compound, symmetry, method, remark, result, measured
ordered Ga0.5Al0.5Sb, "R3m, #160", "AMSET without the carriers' screening of phonons (r2SCAN's bands fitted to HSE06's, with spin-orbit coupling)", -, "relative contribution of polar optical phonons to hole scattering in the pure crystal at 600 K 78 %; AMSET p-type PF_best/PF_worst at 600 K and the optimal doping for the best axis 1.0; maximum p-type power factor along the best axis at 600 K from AMSET 43.3 μW/(cm K²); σ (p = 10¹⁹ cm⁻³, 600 K, AMSET) 254 S/cm; hole mobility at p = 10¹⁹ cm⁻³ and 600 K (AMSET) 158 cm²/Vs", -
Y2CH, "R-3m, #166", "r2SCAN, with independent particles", -, film extinction coefficient at 365 nm 1.75; index of refraction of the film at 365 nm 2.52, -
SmMnSbO (102) surface, "P4/nmm, #129", r2SCAN meta-GGA, 4f levels left out, ionization energy 3.71 eV, -
Ba8Nb7O24, "P3m1, #156", G0W0@r2SCAN, -, G0W0/r2SCAN relative band narrowing at E_F -10 %; width of the occupied bands in r²SCAN-based single-shot GW 1.20 eV; quasiparticle renormalization factor Z at E_F from G₀W₀ on top of r²SCAN 0.586, -
Ba3In2P4, "C2/c, #15", Boltzmann equation in r2SCAN+rVV10, -, "fraction of the phonon thermal conductivity carried by interband tunneling at 300 K (r2SCAN BTE) 8.15 %; κ_ph anisotropy ratio (max/min, 300 K, r2SCAN-BTE) 1.22; lattice thermal conductivity along the least conductive direction at 300 K (BTE, r2SCAN) 1.40 W/(m K); mean relative phonon linewidth at 300 K (BTE, r2SCAN) 1.92 %; directionally averaged lattice thermal conductivity κ_L at 300 K from the r2SCAN phonon BTE 1.57 W/(m K)", -
InAl2As3, "Cc, #9", HSE06 hybrid DFT, -, calculated smallest valence-to-conduction band separation at the same k-point 2.04 eV, -
GaAl2N3, "Cm, #8", DD-r2SCANH with spin-orbit coupling, -, calculated bandgap 5.57 eV, "GaAl2N3 (alloy, P63mc): band gap = 4.87 eV (film, optical transmittance and reflectance)"
Ba2YReO6, "Fm-3m, #225", r2SCAN meta-GGA, -, modulus of elasticity in shear 69 GPa; Young's modulus (Y) 180 GPa, -